Simulation summary

## CaMgRh2Ge2 (P-3m1, #164)
HSE06 results
V/N: 18 A^3/atom

## Ta5Co (P4/mmm, #123)
PET-OMat-S (machine-learned potential) results
V/N: 17 A^3/atom

## K2Cd2OSe2 (C2/m, #12), (010) in-plane biaxial strain of +3%
r²SCAN+rVV10 results
V/N: 26 A^3/atom

## Cs2Al2As2S (C2/m, #12), pressurized to 6 GPa
PET-OMat-S (machine-learned potential) results
V/N: 26 A^3/atom

## Ge2RuNbO6 (R3, #146)
vdW-DF2 results
V/N: 16 A^3/atom

## In3Se2SF3 (R32)
PET-MAD-S 1.6+D3(BJ) (machine-learned potential) results
V/N: 18 A^3/atom

## lanthanum dibromide (LaBr2) (R3m, #160), (0001) in-plane biaxial strain of +2.4%
optB88-vdW results
V/N: 35 A^3/atom
lab value: unstrained LaBr2 (P63/mmc): volume = 33.71 Å³/atom (diffraction)

## InSnSb (F-43m, #216)
OFR2 results
V/N: 30 A^3/atom

## rhombohedral bismuth telluride (R-3m, #166), under uniaxial strain of +1.5% in the [11-20] direction
rVV10 results
V/N: 36 A^3/atom
lab value: unstrained Bi2Te3 (R-3m): volume = 33.87 Å³/atom (diffraction)

## CuGa2AsS2 (I-4m2)
PBEsol results
V/N: 20 A^3/atom

## Ba2IrO4 (I4/mmm, #139), (110) in-plane biaxial strain of +1%
SG4 results
V/N: 15 A^3/atom

## LiAuH2 (R-3m, #166), under uniaxial strain of -3% in the [11-20] direction
MACE-MPA-0 (machine-learned potential) results
V/N: 11 A^3/atom

## CuHg2AlSe4 (I-4, #82)
SevenNet-l3i5 (machine-learned potential) results
V/N: 26 A^3/atom

## B5N3PAs (Imm2, #44), (100) in-plane biaxial strain of +1.5%
GFN1-xTB (tight binding) results
V/N: 9 A^3/atom

## V4AuGa (Cmmm, #65)
HSE06 results
V/N: 14 A^3/atom

## YTiGe (P4/nmm, #129)
r2SCAN results
V/N: 21 A^3/atom
lab value: volume = 20.85 Å³/atom (diffraction)

## CuAu-ordered CuInS2 (P-4m2), -1.5% biaxial strain in the (110) plane
BEEF-vdW results
V/N: 22 A^3/atom
lab value: unstrained CuInS2 (I-42d): volume = 21.04 Å³/atom (diffraction)

## ordered SrZn0.5Cd1.5PbSi (C2, #5)
SG4 results
V/N: 25 A^3/atom

## t-hafnium oxide
r2SCAN results
V/N: 11 A^3/atom
lab value: HfO2 (P21/c): volume = 11.53 Å³/atom (diffraction)

## MgB2GeO6 (R-3, #148)
PET-OMat-S (machine-learned potential) results
V/N: 9 A^3/atom

## MgIr2Ga (Fm-3m, #225)
PET-OMat-S (machine-learned potential) results
V/N: 14 A^3/atom

## WC-type tungsten mononitride
PET-OMat-S (machine-learned potential) results
V/N: 10 A^3/atom
lab value: volume = 10.23 Å³/atom (diffraction)

## AuGaTe2 (P1, #1)
HSE06+D3(BJ) results
V/N: 27 A^3/atom

## 4Hb-tantalum disulfide, (11-20) in-plane biaxial strain of -0.75%
rVV10 results
V/N: 20 A^3/atom
lab value: unstrained TaS2 (Fmm2): volume = 35.06 Å³/atom (diffraction)

## ordered Sr0.5Ca1.5Si0.5Ge0.5O4 (C2, #5)
PBEsol results
V/N: 14 A^3/atom

## EuP2O4I (P4/mmm, #123)
HSE06 results
V/N: 15 A^3/atom

## MnGa2 (P6/mmm, #191)
PBEsol results
V/N: 15 A^3/atom

## La3Te2S (P-3m1, #164)
HISS results
V/N: 31 A^3/atom

## Mg2YZn4 (I4/mmm, #139)
r2SCAN results
V/N: 18 A^3/atom

## Sc2GaAlN4 (I-4), +2.4% biaxial strain in the (001) plane
PBEsol results
V/N: 13 A^3/atom

## MgSc2Cu (P4/mmm, #123)
LDA results
V/N: 19 A^3/atom

## Rb2SrOsO6 (Fm-3m, #225)
PBEsol results
V/N: 16 A^3/atom